TlTe in I4/mcm by r²SCAN+rVV10 -> volume per atom 32.6 Å³/atom [measured: volume 32.37 Å³/atom (diffraction)]
SrBiO₂I in I4mm by r²SCAN -> volume per atom 23.1 Å³/atom [measured: SrBiO2I (Cmcm): volume 22.80 Å³/atom (diffraction)]
BeAuC2N3 in Pmmn by r²SCAN+rVV10 -> calculated density 4.60 g cm⁻³, energy relative to the most stable decomposition products 548 meV per atom, cohesive energy per atom 5.19 eV per atom
SiAsBr in P3m1 by r²SCAN+D4 -> net magnetization 0.00 Bohr magnetons per atom